DFT results

When thiospinel Co2ZnS4 is calculated with DFT-PBEsol, the E_f is -0.61 eV atom⁻¹.

When BiTlRb2Cl6 in Fm-3m, No. 225 is calculated with PET-OMAD-S (machine-learned potential), the E_f is -1.40 eV atom⁻¹.

We ran DFT-PBE on Sn3GeO8 in R-3, No. 148 and found that its E_f is -1.50 eV atom⁻¹.

We ran revPBE on tetragonal rutile tin dioxide and found that its E_f is -1.48 eV atom⁻¹. Experimentally, it has a formation enthalpy of -580.7 kJ/mol, or -2.006 eV/atom (tetragonal, 298 K).

We ran DFT (LDA) on MnBiSe3 in C2/m, No. 12 (remark: doubtful: it includes the strain energy of another functional's geometry) and found that its E_f is -0.21 eV atom⁻¹.

When InAl2Sc3N6 in C2/m, No. 12 is calculated with DFT-PBE (remark: doubtful: it includes the strain energy of another functional's geometry), the E_f is -1.16 eV atom⁻¹.

When SnSi9 in I-4m2, No. 119 is calculated with PW91, the E_f is 0.06 eV atom⁻¹.

We ran DFT-PBEsol on A15 GaMo3 and found that its E_f is -0.20 eV atom⁻¹. Measurements on it find a formation enthalpy of -66.4 kJ/mol, or -0.172 eV/atom (powder, high-temperature direct synthesis calorimetry).